Computed values

According to DFT-PBEsol, Co3CuNi4 (P2/m) has a theoretical E<sub>g</sub> of 0.00 eV.

At the DFT-r2SCAN level, N<sub>2</sub>Na<sub>2</sub>Si (C2/m, #12) shows a theoretical E<sub>g</sub> of 0.49 eV.

At the MS0 level, In<sub>2</sub>MgN<sub>4</sub>Si (I-42m, #121) (+2.4% equibiaxial strain in (001)) shows a conduction-band effective mass of 0.19 m_0.

According to DFT-PBEsol, ordered In<sub>0.5</sub>Al<sub>3.5</sub>NP<sub>3</sub> (Pmm2, #25) has a cell volume per atom of 18.0 A^3/atom.

According to r2SCAN+rVV10, CuInNi<sub>8</sub>Sn<sub>2</sub> (P3m1, #156) has a cell volume per atom of 12.6 A^3/atom.

According to r2SCAN+rVV10, S<sub>5</sub>SeSn<sub>2</sub>V (P3m1, #156) has a magnetic moment of 0.11 μ_B/atom.

According to DFT (LDA), Cs<sub>2</sub>ScTe<sub>4</sub>Y (P-3m1, #164) has a conduction-band effective mass of 0.61 m_0.

According to DFT-r2SCAN, Fe<sub>4</sub>MnV<sub>5</sub> (P4/mmm, #123) (remark: doubtful) has a frequency of the lowest Γ-point optical mode (negative values denote imaginary frequencies) of 84.20 cm-1.

According to PBEsol+DMFT, CoCu<sub>3</sub>Ni<sub>4</sub> (P4/mmm, #123) has a max. long-lived d moment (PM state) of 1.114 μ_B, a maximum instantaneous local moment of a d shell of 1.691 μ_B and a ratio of the quasiparticle effective mass to the band mass of 2.375.

According to SevenNet-l3i5 (machine-learned potential), ordered Sn<sub>0.5625</sub>Si<sub>0.4375</sub> (P3m1, #156) has a K<sub>0</sub> of 51 GPa.

According to rev-vdW-DF2, As<sub>4</sub>Te<sub>3</sub> (R-3m, #166) (remark: doubtful: the k-mesh, or the interpolation on it, may be too coarse) has a D(E) averaged from about 0.4 eV below to about 0.4 eV above E<sub>F</sub> of 0.211 states/eV per atom.

At the DFT-PBEsol level, CdCl<sub>6</sub>CsIr (P312, #149) (in the CsMgIrCl<sub>6</sub> lattice) (remark: doubtful) shows a reciprocal of the direction-averaged inverse hole effective mass of 2.813 m_0.

According to DFT-PBEsol, Al<sub>5</sub>InP<sub>6</sub> (C222, #21) (-2.25% equibiaxial strain in (001)) has a reciprocal of the direction-averaged inverse hole effective mass of 0.340 m_0, a strain energy of 8.366 meV per atom and a direction-averaged in-plane stress σ<sub>ip</sub> (positive for tension) of -2.862 GPa.

According to GAM, Tl2MnSiTe4 (I-42m) has a maximum atom-resolved spin moment of 4.407 μ_B.

At the DFT-r2SCAN level, BaFeNiO<sub>8</sub>P<sub>2</sub> (R3, #146) shows a magnetic moment of 0.46 μ_B/atom.

At the PET-OMat-S (machine-learned potential) level, Ni2MoGe2Si4 (C222) shows a cell volume per atom of 14.2 A^3/atom.

At the DFT (LDA) level, Sc3IrZn2 (I4/mmm) (I4/mmm order with 67% unlike pairs) (remark: doubtful: it includes the strain energy of another functional's geometry) shows an E − E(P4/mmm ordering) of -19.14 meV per atom.

At the DFT-r2SCAN level, BGaZr<sub>2</sub> (R-3m, #166) (-0.5% equibiaxial strain in (11-20)) shows a cell volume per atom of 17.6 A^3/atom.

According to MACE-MPA-0 (machine-learned potential), CoH<sub>4</sub>K<sub>2</sub>O<sub>10</sub>S<sub>2</sub> (P-1, #2) has a VRH shear modulus G of 12.98 GPa, a Young's modulus (Voigt–Reuss–Hill average) of 33.73 GPa, a polycrystalline Poisson's ratio ν (Hill average) of 0.299, a polycrystalline longitudinal elastic wave velocity v<sub>l</sub> of 4.195 km s⁻¹, a speed of sound (shear waves, polycrystal) of 2.244 km s⁻¹ and a Debye temperature from elastic constants of 322.5 K.

According to DFT-HSE06, Sn3Pb3C4Ge2 (P3m1) (at 1 GPa) has a theoretical E<sub>g</sub> of 0.00 eV.

At the HSEsol level, Cr4SnS8 (F-43m) (spins parallel) shows a magnetic moment of 0.90 μ_B/atom.

According to DFT-PBEsol, Ag<sub>7</sub>Ga<sub>2</sub> (P-3m1, #164) has a D(E) averaged from about 0.2 eV below to about 0.2 eV above E<sub>F</sub> of 0.270 states/eV per atom.

According to DFT-r2SCAN, Pd<sub>2</sub>Se<sub>3</sub> (R-3m, #166) (remark: doubtful: it includes the strain energy of another functional's geometry) has a formation energy of -0.27 eV/atom.

According to r2SCAN+D3(BJ), C<sub>14</sub>H<sub>24</sub>Si<sub>2</sub> (C2/m, #12) (remark: doubtful) has a conduction-band effective mass of 2.68 m_0.

According to r2SCAN-L, A15 SnV<sub>3</sub> (Pm-3n, #223) (under biaxial strain of -1.5% in the (111) plane, other dimensions fixed) (remark: doubtful: the average over energy may be far from the value at the Fermi level itself, and can even change the other way) has a D(E) averaged from about 0.2 eV below to about 0.2 eV above E<sub>F</sub> of 1.508 states/eV per atom.

At the rev-vdW-DF2 level, demicheleite-(Br) (bismuth sulfide bromide) shows a cell volume per atom of 27.4 A^3/atom. When BiSBr (Pnma) is measured, the volume is 26.00 Å³/atom (diffraction).

According to DFT-PBEsol, FeIr<sub>3</sub>Zr<sub>4</sub> (I4/mmm, #139) (remark: without LO-TO splitting) has a maximum zone-center phonon frequency (no LO-TO splitting) of 256 cm-1.

At the SCAN+rVV10 level, NiO<sub>6</sub>SrTaY (F-43m, #216) shows a cell volume per atom of 12.0 A^3/atom.

According to MS-PBEl, Ag<sub>5</sub>NiSn<sub>2</sub> (R3m, #160) has a D(E) averaged from about 0.2 eV below to about 0.2 eV above E<sub>F</sub> of 0.344 states/eV per atom.

According to DFT-PBEsol, Cu<sub>4</sub>GeSiTi<sub>3</sub> (P-6, #174) has a cell volume per atom of 13.6 A^3/atom.

According to DFT-r2SCAN, Bi<sub>2</sub>Se<sub>2</sub>SnTe<sub>2</sub> (Imm2, #44) has a formation energy of -0.23 eV/atom.

At the DFT-PBEsol level, MoNbPt<sub>6</sub> (P4/mmm, #123) (under biaxial strain of -1.5% in the (001) plane, other dimensions fixed) shows an avg. NN distance r<sub>NN</sub> of 2.744 angstrom, a shortest Nb–neighbor distance in the first coordination shell of 2.744 angstrom and a distance from Nb to its farthest first-shell neighbor of 2.762 angstrom.